First-principles data

GGA-PBE gives B2NbSc (Pmc2_1) (remark: doubtful: it includes the strain energy of another functional's geometry) a formation energy of -0.62 eV atom⁻¹.
PW91 gives a two-dimensional crystal of Ga2PbTe4 a work function Φ of 5.05 eV.
GGA-PBEsol gives SrBi2 (Cmcm) a formation energy of -0.64 eV atom⁻¹.
PET-MAD-S 1.6 (machine-learned potential) predicts that CuAu-ordered AlGaN2 (P-4m2) has a lowest zone-center optical phonon frequency (negative if imaginary) of 263.6 cm-1.
r²SCAN predicts that ordered PbGe0.25Sn0.75 (P2) has a mean density of states in a window of roughly ±0.2 eV centred on EF of 0.163 states/eV per atom.
MACE-MPA-0 (machine-learned potential) predicts that CaCu2Se4Sr (P4/mmm) (-0.75% biaxial strain parallel to (100)) has an average volume per atom of 24.0 Å³ per atom.
r²SCAN predicts that yttrium nitride (P6_3/mmc) has a B0 of 137 GPa.
GW (G0W0 from PBE) predicts that SSeW (P-3m1) has a calculated lowest direct band-gap energy E_dir of 2.217 eV. Experiment gives SSeW (alloy, P63/mmc) an optical gap of 1.77 eV (1 layer, micro-photoluminescence peak).
r²SCAN gives half-Heusler yttrium palladium bismuthide (under uniaxial strain of +1% in the [110] direction) a strain energy Es of 0.818 meV/atom and a uniaxial stress (tension positive) of 1.080 GPa.
r²SCAN predicts that CdCsKSe2 (P-4m2) has an electron effective mass of 0.29 mₑ.
GGA-PBEsol gives a two-dimensional crystal of antimony trisulfide an average in-plane Young's modulus of the sheet of 73.72 N/m.
GGA-PBE gives Li4FeF7 (F-43m) (remark: doubtful) a direction-averaged hole mass mh (harmonic mean) of 5.545 mₑ.
LDA predicts that a two-dimensional crystal of AsMn2PS6 has a highest spin moment of any atom of 1.947 μ_B.
GGA-PBEsol predicts that BaO6SnSrZr (F-43m) has a lattice parameter along the a axis of 8.248 Å, a D_calc of 6.283 g cm⁻³ and a mean distance to the closest neighbouring atom of 2.228 Å.
r²SCAN gives TaW5N6 (P3m1) (on the lattice of TaNb5N6) a mean density of states in a window of roughly ±0.4 eV centred on EF of 0.706 states/eV per atom.
PET-MAD-S 1.6 (machine-learned potential) gives cubic Laves phase Pd2Sr (constrained to the CaPd2 lattice) a GH of 39.41 GPa, an isotropic Young's modulus in the Voigt–Reuss–Hill (VRH) scheme of 106.1 GPa, a c11 of 152.5 GPa, a c12 of 96.84 GPa, a c44 of 49.77 GPa and a νH of 0.347.